akimotoite (MgO3Si), +3% equibiaxial strain in (0001) / r2SCAN meta-GGA / elastic strain energy: 26.55 meV atom⁻¹ / mean in-plane normal stress in the tension-positive convention: 15.97 GPa
rutile O2Ti [P4_2/mnm] / GGA-PBE (remark: doubtful) / lowest optical phonon frequency at Γ (imaginary shown as negative): -104.4 cm^-1
GeO4Si [Cmmm] / GW (G0W0 from PBE) / computed Eg: 5.02 eV
Sb2SnTe4, two-dimensional crystal, strained +1.2% along both in-plane axes / PET-OMAD-S (machine-learned potential) / elastic strain energy: 1.371 meV atom⁻¹ / mean normal membrane stress (tension positive): 0.787 N/m
C2LuNb [R-3m] / GGA-PBEsol / calculated density: 9.859 g/cc / average nearest-neighbour interatomic distance: 2.273 angstrom / unit-cell edge length a: 3.236 angstrom / mean distance between the lutetium site and the 6 closest atoms: 2.384 angstrom
rhombohedral LaGaO3 [R-3c], +1.5% uniaxial strain along [0001], other dimensions held / r2SCAN+D4 / elastic strain energy: 2.703 meV atom⁻¹ / uniaxial stress (+ tensile, − compressive): 4.866 GPa
NTeZr2 [Pmm2] / LAK (remark: doubtful) / average Fermi velocity: 3.131 10⁵ m/s
Ba2Cu3O7Y [Pmmm], uniaxial strain ∥ [100]: +2% / MACE-MPA-0 (machine-learned potential) / atomic volume: 13.8 Å3/atom [measured: unstrained Ba2Cu3O7Y (Pmmm): volume = 13.33 Å³/atom (diffraction)]
InHgS [P4/mmm] / r2SCAN meta-GGA (remark: doubtful: it includes the strain energy of another functional's geometry) / formation energy from the elements: 0.12 eV per atom
B2NP [P-4m2] / GGA-PBEsol / Debye temperature from elastic constants: 1304 K
AlGaP2 [Cm], uniaxial strain ∥ [010]: -1.2% / PBEsol+D3(BJ) / hole effective mass (harmonic mean over directions): 0.340 m_e
Pt8GeSi7 [Pm] / SevenNet-0 (machine-learned potential) / formation energy from the elements: -0.66 eV per atom
CuLaS2 [P2_1/c], external pressure of 8 GPa / GGA-PBEsol / atomic volume: 18.1 Å3/atom [measured: CuLaS2 (P21/c) at ambient pressure: volume = 20.70 Å³/atom (diffraction)]
RbCaInP2 [P-4m2], +1.2% biaxial strain in the (001) plane / MACE-MPA-0 (machine-learned potential) / lowest optical phonon frequency at Γ (imaginary shown as negative): 25.68 cm^-1
YLuAl2O6 [P-3m1], -2.4% biaxial strain in the (0001) plane / HSE06@PBE / computed Eg: 5.80 eV
LiPtF6 [R-3], +0.75% biaxial strain in the (0001) plane / GGA-PBEsol / strain component in the direction normal to (0001): -0.433 %
Au [Fm-3m], -0.8% equibiaxial strain in (001) / GGA-PBEsol / atomic volume: 16.9 Å3/atom [measured: unstrained Au (Fm-3m): volume = 16.96 Å³/atom (diffraction)]
AsCoP2W2 [C2/m] / GGA-PBE / unit-cell edge length a: 12.71 angstrom / unit-cell parameter b: 3.309 angstrom / lattice parameter c: 8.590 angstrom / lattice parameter β (conventional cell): 103.7 deg
LuO6ScY2 [P-6m2] / HSE06 hybrid DFT / computed minimum direct band gap: 4.984 eV
InSbSe2Te [R3m] / PET-OMat-S+D3(BJ) (machine-learned potential) / lowest optical phonon frequency at Γ (imaginary shown as negative): 53.14 cm^-1
S2W, two-dimensional crystal / PET-OMat-S (machine-learned potential) (remark: without LO-TO splitting) / top zone-centre optical mode: 425 cm^-1
Hg2MgTe3 [P3m1] / AM05 (remark: doubtful: the k-mesh, or the interpolation on it, may be too coarse) / VRH shear modulus G: 12.08 GPa / E_VRH: 32.74 GPa / single-crystal elastic constant C11: 59.81 GPa / single-crystal elastic constant C12: 31.19 GPa / single-crystal elastic constant C13: 24.81 GPa / single-crystal elastic constant C33: 58.20 GPa
LaAlO3 [I4/mcm] / GGA-PBEsol / calculated density: 6.564 g/cc / average nearest-neighbour interatomic distance: 2.024 angstrom / unit-cell edge length a: 5.336 angstrom / lattice parameter c: 7.602 angstrom / shortest Al nearest-neighbor distance: 1.900 angstrom [measured: LaAlO3 (rhombohedral perovskite, R-3c): density = 6.51 g/cm³]
2H-MoS2 [P6_3/mmc], external pressure of 1 GPa / B3PW91 / computed minimum direct band gap: 2.761 eV
O6SnSr2Ti [I4/m] / HSE03 / computed minimum direct band gap: 4.173 eV
rock-salt ClLi [Fm-3m], +1.6% equibiaxial strain in (110) / GGA-PBEsol / effective mass of electrons: 0.46 m_e
cubic ZrO2 [Fm-3m] / GW (G0W0 from PBE) / computed minimum direct band gap: 5.270 eV [measured: ZrO2 (monoclinic, P21/c): smallest direct gap = 5.3 eV (electron energy loss spectroscopy)]
Br12PtRb4Ti [P-3m1], +1.6% equibiaxial strain in (0001), other strain components zero / GGA-PBEsol / computed minimum direct band gap: 1.388 eV
O3PRu, two-dimensional crystal / WC / net spin moment: 0.19 Bohr magnetons per atom
Li8PbO6 [R-3], +1.6% uniaxial strain along [0001], other dimensions held / PBE0@PBE / computed Eg: 4.60 eV
reidite (O4SiZr), +2% equibiaxial strain in (100), other strain components zero / r2SCAN meta-GGA (remark: doubtful) / effective mass of electrons: 3.87 m_e
NbO6SnSr2 [I4/m] / MACE-MPA-0 (machine-learned potential) / lowest optical phonon frequency at Γ (imaginary shown as negative): -80.14 cm^-1